Calculated properties

When the neutral O interstitial (O_i) in GaN (36 atoms per supercell) is calculated with GGA-PBEsol, the largest displacement magnitude among host-lattice atoms is 0.532 Å. We ran PBE+D3 on an atomically thin sheet of BiSbSTe2 [R3m] (1 ML) (remark: doubtful) and found that its valence band maximum below the vacuum level is 4.94 eV. When an atomically thin sheet of SnGeS2 [Pmc21] (1 ML) is calculated with LDA (remark: doubtful), the electron affinity χ is 3.19 eV. Experimentally, InSe (layered, R3m) has an electron affinity of 4.45 eV (few layers). When a sheet of β-InSe [P63/mmc] (1 layer) is calculated with revPBE+D3, the electron affinity χ is 4.19 eV. We ran GGA-PBE on SrLaPd4As4(010) surface [C2/m] (4.3 Å slab) and found that its WF is 3.84 eV. When LiAg3Cl4 [C2/m] is calculated with GGA-PBE, the enthalpy of formation is -0.78 eV per atom. When the (110) surface of Ta2N [I41/amd] (6.2 Å film) is calculated with GGA-PBEsol, the WF is 3.75 eV. We ran GGA-PBEsol on SnSi4Ge5 [Cm] and found that its computed largest gap near EF is 0.299 eV and its computed energy gap between occupied and unoccupied states is 0.299 eV. We ran PET-OMat-S+D3(BJ) (machine-learned potential) on an atomically thin sheet of W2MoS6 [Cm] (N = 2 layers) and found that its energy of cleavage is 0.52 J/m². We ran MACE-MPA-0 (machine-learned potential) on CdBiS2I [C2/m] and found that its enthalpy of formation is -0.52 eV per atom. When ZrCuSi2(100) surface [P4/nmm] (5.5 Å slab) is calculated with AM05 (remark: doubtful: it includes the strain energy of another functional's geometry), the γ_surf is 2.25 J/m². We ran GGA-PBE on the neutral Se self-interstitial (Se_i) in Cd3SSeTe [P3m1] (24-site supercell, all Δμ = 0 relative to the elemental phases) and found that its E_form is 1.30 eV. As measured, Au (Fm-3m) has a bulk modulus of 165 GPa (typical value). When Au [Fm-3m] is calculated with GGA-PBE, the compression modulus is 140 GPa. We ran r²SCAN+rVV10 on LuCoMnSi2(100) surface [I-4m2] (7.7 Å slab) (remark: doubtful) and found that its WF is 4.38 eV. We ran GGA-PBE on Sr3Ca3Nb2O8 [Fmmm] (remark: doubtful) and found that its DOS near EF (about ±0.4 eV) is 0.438 states/eV per atom. When a neutral N vacancy defect (Vac_N) (site 3 of 3) in Hf2Zr2N3 [R3m] (28 atoms per supercell) is calculated with r²SCAN (remark: doubtful), the DOS near EF (about ±0.4 eV) is 0.435 states/eV per atom.